Simulation summary

formula, symmetry, system, observed, functional, remark, result
rhombohedral TiNb2Se6, "R-3, no. 148", -, -, rev-vdW-DF2, -, formation enthalpy -0.95 eV atom⁻¹
monoclinic B2Al3As4Sb, "Cm, no. 8", -, -, PBEsol, -, formation enthalpy 0.06 eV atom⁻¹
tetragonal SrLaFe2O6, "P4/mmm, no. 123", [001] axis strained uniaxially by -1%, -, PBEsol, -, magnetic moment per atom 0.63 μ_B/atom
trigonal Si3Ge2Sn, "P3m1, no. 156", (10-10) in-plane biaxial strain of -2.4%, -, PBE, -, average volume per atom 23.5 A^3/atom
tetragonal PbCu2O2, "I41/amd, no. 141", -, PbCu2O2 (C2/c): volume 15.08 Å³/atom (diffraction), MACE-MPA-0 (machine-learned potential), -, average volume per atom 15.4 A^3/atom
tetragonal Li2TaPO6, "P4/m, no. 83", under 2 GPa, -, HSE06@PBE, -, calculated band gap 3.71 eV
RbLaS2, R-3m, +1.6% uniaxial strain along [0001], -, PBE, -, harmonic average of the effective mass of holes over crystal directions 0.788 m₀
hexagonal Mn4FeGaO7, "P63/mmc, no. 194", -, -, PBE+U, -, maximum spin magnetic moment on a single atom 4.560 μ_B
SnS, -, sheet, -, HSE06, -, ionisation energy 5.02 eV
CuAu-ordered GaAlN2, -, -, -, r²SCAN, -, formation enthalpy -1.17 eV atom⁻¹
rhombohedral FeAlO3, "R32, no. 155", under 6 GPa, -, r²SCAN, -, maximum spin magnetic moment on a single atom 3.763 μ_B
tetragonal HfNb2N3, "P4/mmm, no. 123", -, -, r²SCAN, -, average volume per atom 11.0 A^3/atom
2H-GaP, -, [11-20] axis strained uniaxially by +0.8%, unstrained GaP (F-43m): volume 20.24 Å³/atom (diffraction), LDA, -, average volume per atom 19.8 A^3/atom
zircon-type ScPO4, "I41/amd, no. 141", "uniaxially strained by +1.5% along [110], zero transverse strain", -, PBEsol, without LO-TO splitting, top zone-centre optical mode 1043 cm⁻¹
hexagonal NbCrSe2, "P-6m2, no. 187", -, -, MACE-MPA-0 (machine-learned potential), not the ground state, average volume per atom 22.4 A^3/atom
tetragonal La3Si2, "P4/mbm, no. 127", -, -, PBEsol, -, "near-Fermi-level density of states (DOS, window half-width ≈ 0.2 eV) 1.147 states/eV per atom"
tetragonal In2SbBi, "P4mm, no. 99", -, -, PBE+D3(BJ), -, average volume per atom 28.5 A^3/atom
orthorhombic ZrPtSi, "Pnma, no. 62", (001) in-plane biaxial strain of -3%, -, PBEsol, -, E(ε) − E(0) 35.34 meV per atom; average in-plane stress (tensile positive) -12.24 GPa
Ba2Si, Fm-3m, +1.5% biaxial strain in the (001) plane, -, PBEsol, -, calculated density 4.091 g/cm3; mean nearest-neighbour (NN) spacing 3.418 angstrom; shortest Ba nearest-neighbour distance 3.418 angstrom; distance from barium to the furthest atom in its first coordination sphere 3.418 angstrom; strain component in the direction normal to (001) -0.718 %
monoclinic HfO2, "C2/m, no. 12", (100) in-plane biaxial strain of -1.6%, -, PET-OMAD-S (machine-learned potential), -, E(ε) − E(0) 6.185 meV per atom; average in-plane stress (tensile positive) -4.373 GPa
trigonal GaBP2, "P3m1, no. 156", -, -, PET-OMat-S (machine-learned potential), -, "elastic stiffness constant C44 69.51 GPa; ν (Hill average) 0.207; Vickers hardness HV from an empirical formula 11.21 GPa; speed of sound (longitudinal, polycrystalline) 7.376 km/s; polycrystalline transverse sound velocity 4.483 km/s; θD from elastic constants 585.0 K"
B1 YN, -, -, volume 14.50 Å³/atom (diffraction), PBEsol, -, average volume per atom 14.2 A^3/atom
trigonal GeSiO4, "P-3m1, no. 164", -, -, HSE06, -, "calculated direct gap Eg,dir 5.823 eV"
trigonal Cu2GaAlO4, "P-3m1, no. 164", -, -, B3LYP, -, "calculated direct gap Eg,dir 4.398 eV"